Computed values

According to r2SCAN, calcium manganite [Pnma, No. 62] has a calculated band gap of 1.38 eV. In experiments on CaMnO3 (Pnma), the band gap is 1.55 eV (onset of optical conductivity).

At the r2SCAN level, K$_2$Pb$_2$BiSb [P3m1, No. 156] shows a calculated band gap of 0.44 eV.

According to r2SCAN+rVV10, AlSeCl [Pmn2$_1$, No. 31] has a calculated band gap of 4.08 eV.

At the PBE0 level, cubic fluoroperovskite sodium trifluoroberyllate shows a calculated band gap of 10.90 eV.

According to r2SCAN+rVV10, thorium ditelluride [P-3m1, No. 164] (NSP calculation) has a calculated band gap of 1.73 eV.

According to r2SCAN, Sr$_2$CoO$_2$(CO$_3$) [Ima2, No. 46] has a calculated band gap of 1.56 eV.

According to DD-r2SCANH with spin-orbit coupling, BaPbHgF$_6$ [P-6, No. 174] has a calculated band gap of 6.01 eV.

According to HSE06, Ba$_3$Se$_4$I$_2$ [C2/c, No. 15] has a calculated band gap of 2.53 eV.